First-principles data

Calculations on monoclinic ScNbO4 (C2/m, No. 12) with HSE06 yield a mean atomic volume of 14 Å^3/atom. With r²SCAN, we obtain for cubic MnCoSb (Fm-3m, No. 225) a lattice parameter a of 11.67 Å. Experimentally, it has a = 11.73 Å (cubic Co2MnSb/MnSb superstructure with doubled cell, powder, X-ray diffraction). Calculations on tetragonal RhSn2(101) surface (I4/mcm, No. 140) (film thickness 8.5 Å) with r²SCAN+SOC yield a calculated band gap E_g of 0.0 eV. Experimentally, bulk RhSn2 (C16, I4/mcm) has a band gap of 0 eV (a metal, no gap). With LDA, we obtain for rhombohedral Pb4SnS4Te(11-20) surface (R3m, No. 160) (film thickness 4.2 Å) an ionisation energy of 4.7 eV. With r²SCAN+D3(BJ)-ATM, we obtain for a neutral Ta-on-Ba antisite in Ba2BiTaO6 (R-3) (40-atom cell, from the pure elements) (remark: doubtful: it includes the strain energy of another functional's geometry) a defect formation energy of 5.1 eV. With LDA+U, we obtain for rhombohedral MnNiF6(11-20) surface (R-3, No. 148) (film thickness 12.4 Å) a highest spin magnetic moment among all atomic sites of 3.295 μB. With vdW-DF3-opt1, we obtain for hexagonal MoGe2 (P6222, No. 180) an E_form of -0.1 eV per atom. With HSE12s, we obtain for tetragonal CaMg2ZnN (P4/mmm, No. 123) a polycrystalline shear wave velocity of 3.671 km s⁻¹ and an elastic-constant Debye temperature T_D of 461.1 K. With MS-B86bl, we obtain for the O(i) (q = 0) defect in rhombohedral YScO2 (R-3m, No. 166) (28-atom cell, chemical potentials of the pure elements) (remark: doubtful: it includes the strain energy of another functional's geometry) a defect formation energy of -5.4 eV. With SCAN, we obtain for rock salt ZrN (Fm-3m, No. 225) a 589 nm reflectivity of 94.57 %, an index of refraction at 589 nm of 0.169, a k at 589 nm of 3.328, an index of refraction at 193 nm of 2.606 and a k at 193 nm of 1.434. With HSE06, we obtain for Mg substituting for In in Au2InAl3 (P-4m2) (1 in 4) a substitutional energy of -0.4 eV. Calculations on the Al(B) defect in orthorhombic Pd2B (Pnnm, No. 58) (site fraction 1/8) with r²SCAN yield a lattice parameter a of 4.574 Å, a unit-cell edge length b of 5.334 Å, a cell length c of 3.202 Å, a ⟨d⟩ from the doped site to its 6 NNs of 2.490 Å and a change in cell volume per atom of 2.673 %. Calculations on K2PtCl6-type Rb2ZrCl6 with DD-r²SCANH yield a calculated largest spacing between adjacent energy levels near the Fermi level of 6.808 eV and a calculated E_LUMO − E_HOMO of 6.808 eV. With HSE06+D3(BJ), we obtain for the Br(Se) defect (site 2 of 3) in triclinic ordered ReS0.5Se1.5 (P-1, No. 2) (site fraction 1/18) a calculated largest spacing between adjacent energy levels near the Fermi level of 1.462 eV and a calculated E_LUMO − E_HOMO of 0.000 eV. Calculations on trigonal Rb3Te2Se (P3, No. 143) with PBEsol+D3(BJ) (remark: doubtful: it includes the strain energy of another functional's geometry) yield an E_form of -0.8 eV per atom. With PBEsol, we obtain for the Vac(Se) (q = 0) defect (next to 4 Zn) in triclinic Cd3Zn5S5Se3 (P1, No. 1) (32-atom cell, chemical potentials of the pure elements) a defect formation energy of 3.7 eV.